Computed values

crystal, symmetry, system, method, remark, result, lab value
Cd4SSe2Te, "P3m1, trigonal", -, SevenNet-0 (machine-learned potential), -, volume 30.5 Å3/atom, -
InAlN2, Pna21, -, LAK, doubtful: it includes the strain energy of another functional's geometry, relative total energy (Cm phase taken as zero) -80.05 meV atom⁻¹, -
NbP, "P-6m2, hexagonal", -, revPBE, -, formation energy per atom -0.99 eV/atom, -
CoNi3, "R-3m, rhombohedral", -, PBEsol, -, net spin moment 0.88 μB per atom, "Co0.25Ni0.75 (alloy, Fm-3m): saturation moment per atom 0.89 μB"
wurtzite ZnSe, -, -, HSE06, -, calculated smallest valence-to-conduction band gap at the same k-point 2.491 eV, "band gap 2.8 eV (wurtzite, 300 K, direct)"
ordered GeS1.25Se0.75, "P3m1, trigonal", applied [1-100]–[0001] shear of +3.6%, PBE+D3(BJ), -, density of states N(E) averaged over approximately EF ± 0.4 eV 0.185 states/eV per atom; total energy per atom referenced to zero strain 0.858 meV atom⁻¹; shear stress τ 0.360 GPa, -
Sn4PbGeS6, C2/m, -, PET-OMAD-S (machine-learned potential), -, formation energy per atom -0.44 eV/atom, -
w-BN, P63mc, +0.8% biaxial strain in the (11-20) plane, vdW-DF-cx, -, electron band mass 0.42 m₀, -
A15 Mo3Ga, -, +1.5% uniaxial strain parallel to [001], revPBE, -, density of states N(E) averaged over approximately EF ± 0.2 eV 0.456 states/eV per atom, -
HfWO5, "C2, monoclinic", (100) in-plane biaxial strain of +2.4%, r2SCAN, -, unit-cell parameter a 12.74 Å; lattice parameter b 5.001 Å; c-axis lattice parameter 5.707 Å; crystal density 8.299 g/cm3; mean distance to the closest neighbouring atom 1.901 Å; smallest first-neighbour distance of tungsten 1.776 Å, -
delafossite AgInO2, R-3m, -, PET-OMAD-S (machine-learned potential), without LO-TO splitting, highest-frequency Γ mode without LO–TO splitting 594 cm-1, "highest zone-centre phonon 614 cm⁻¹ (3-layer polytype, powder, Raman)"
Y2MnAlO6, "R-3, rhombohedral", lattice fixed to that of La2MnAlO6, PBE, -, net spin moment 0.40 μB per atom, -